Computed values

Hf3Se8V, nanosheet, -0.8% biaxial strain in its plane; PBEsol (remark: doubtful: the average over energy may be far from the value at the Fermi level itself, and can even change the other way); density of states within about 0.2 eV of the Fermi level: 0.448 states/eV per atom
ordered PbSe0.8Te0.2 in C2/m; PBEsol (remark: doubtful: the gap is so narrow that the bands may be inverted); mean electron effective mass: 0.10 electron masses
Au4In3Sn in Pmm2, +3% biaxial strain in the (010) plane, other dimensions held; PBE (remark: doubtful: the k-mesh, or the interpolation on it, may be too coarse); density of states within about 0.2 eV of the Fermi level: 0.333 states/eV per atom
MnNiO8W2 in C2/m; PBE+U; calculated gap between filled and empty bands at the mesh's k-points, which can be wider than the band gap (0 if under 0.1 eV): 2.95 eV
AsClFe2, nanosheet, +1.6% uniaxial strain along a shortest lattice vector; PBEsol; net magnetic moment: 1.19 μB per atom
LaCuSTe in P21/c, +1.5% biaxial strain in the (010) plane, other dimensions held; PBEsol; calculated smallest direct gap: 0.378 eV
ferric telluride in P-31c; PBEsol; density of states within about 0.4 eV of the Fermi level: 0.944 states/eV per atom; spin polarisation near the Fermi level: -22.84 %; largest spin moment on one atom: 2.055 μB
cadmium(II) fluoride, nanosheet; LDA (remark: doubtful); hole mass (harmonic mean over directions): 1.655 m_e
AlB2-type yttrium diboride, +0.8% biaxial strain in the (0001) plane; PBEsol; density of states within about 0.2 eV of the Fermi level: 0.324 states/eV per atom; mean Fermi velocity: 6.033 10⁵ m/s; energy relative to the unstrained cell: 1.837 meV/atom; mean in-plane stress, positive in tension: 3.102 GPa
tin(II) sulfide, nanosheet; PBEsol (remark: doubtful); electron affinity: 3.19 eV
BaO6SrZr2 in Amm2; PBEsol; lowest optical phonon at the zone centre (negative if imaginary): -29.88 cm⁻¹; mean electronic relative permittivity: 4.782; long-wavelength refractive index (mean over directions): 2.187
ordered Sn0.75Si0.25O2 in C2; LDA (remark: doubtful: it includes the strain energy of another functional's geometry); formation energy: -1.97 eV per atom
rutile hafnium dioxide, -0.8% biaxial strain in the (001) plane; PBEsol; volume: 12.2 Å³ per atom [experiment: unstrained HfO2 (P21/c): volume = 11.53 Å³/atom (diffraction)]
ordered Hf0.125Zr0.875N in C2/m, -0.75% biaxial strain in the (001) plane; PBEsol; longest distance from Zr to its first shell of neighbours: 2.294 Å; strain normal to the (001) plane: 0.661 %
IrNa4O6Ru in C2, at 4 GPa; PBEsol; longest distance from Ir to its first shell of neighbours: 2.042 Å; change in volume: -3.561 %
calcium dichloride in Fm-3m; SCAN; bulk modulus: 43 GPa
Fe5Sc in P6/mmm; MACE-MPA-0 (machine-learned potential); shear modulus (Hill average): 79.57 GPa; Young's modulus (Hill average): 196.7 GPa; elastic constant C11: 220.1 GPa; elastic constant C12: 67.70 GPa; elastic constant C13: 72.41 GPa; elastic constant C33: 255.1 GPa
lead sulphide, nanosheet; PBE0@PBE; electron affinity: 2.30 eV
PtSeTe in P3m1; LDA; density of states within about 0.2 eV of the Fermi level: 0.339 states/eV per atom; shear modulus (Hill average): 36.78 GPa; Young's modulus (Hill average): 95.56 GPa; elastic constant C11: 173.6 GPa; elastic constant C12: 66.64 GPa; elastic constant C13: 58.16 GPa
GaAlN2 in R3m, at 0.5 GPa; PBE; lattice constant a: 3.163 Å; lattice constant c: 15.50 Å; density: 4.625 g/cm³; mean distance to the nearest neighbour: 1.918 Å; mean distance from the N site to its 4 nearest neighbours: 1.938 Å
W4SeTe7 in P3m1, -2% biaxial strain in the (0001) plane; rev-vdW-DF2; volume: 24.1 Å³ per atom
MgZn3O4 in P3m1, -1% biaxial strain in the (11-20) plane; MACE-MPA-0 (machine-learned potential); energy relative to the unstrained cell: 1.341 meV/atom; mean in-plane stress, positive in tension: -1.718 GPa
C6GeSi5 in P3m1, -1.5% uniaxial strain along [11-20]; LDA; volume: 10.4 Å³ per atom
BaBi2MnNb in I-4m2; PBE; density of states within about 0.2 eV of the Fermi level: 0.552 states/eV per atom; spin polarisation near the Fermi level: -39.91 %; largest spin moment on one atom: 3.712 μB
strontium aluminum niobate in P4/mmm; MACE-MPA-0 (machine-learned potential); volume: 12.5 Å³ per atom
Al2GeO7Si in Cm; PBE (remark: doubtful); hole mass (harmonic mean over directions): 1.953 m_e
N3NbTaTi in Pmm2, -2% uniaxial strain along [001]; PBEsol; volume: 10.2 Å³ per atom
AlBe2GaIr4 in R-3m, -0.8% biaxial strain in the (0001) plane; PBEsol; density of states within about 0.2 eV of the Fermi level: 0.266 states/eV per atom; energy relative to the unstrained cell: 2.205 meV/atom; mean in-plane stress, positive in tension: -3.516 GPa
AgLi2Sn in F-43m; PBEsol; lowest optical phonon at the zone centre (negative if imaginary): 126.5 cm⁻¹
YSc2In2N5 in Immm, +2% biaxial strain in the (100) plane; PBE; mean electron effective mass: 0.40 electron masses
Hf2Mg3O7 in Cmc21; r²SCAN (remark: doubtful); hole mass (harmonic mean over directions): 1.075 m_e
Mo3N4Ti in P2/m, +1.6% biaxial strain in the (001) plane, other dimensions held; PBEsol; calculated band gap: 0.00 eV